{"formula": "AlIn3P2Sb2", "sg": "Cm", "xc": "GW (G₀W₀@HSE06)", "calculated E_gap [eV]": 1.05}
{"formula": "FeMn4", "sg": "I4/m", "case": "under an applied pressure of 8 GPa", "xc": "r²SCAN+SOC", "net spin moment [μ_B/atom]": 0.00}
{"formula": "TlCu3S2", "sg": "C2/m", "experiment": "formation enthalpy = -159 kJ/mol (298 K, EMF)", "xc": "WC", "remark": "doubtful: it includes the strain energy of another functional's geometry", "formation energy from the elements [eV atom⁻¹]": -0.22}
{"formula": "Pt4Pd3Al", "sg": "I4/mmm", "xc": "SevenNet-0 (machine-learned potential)", "bulk elastic modulus [GPa]": 163}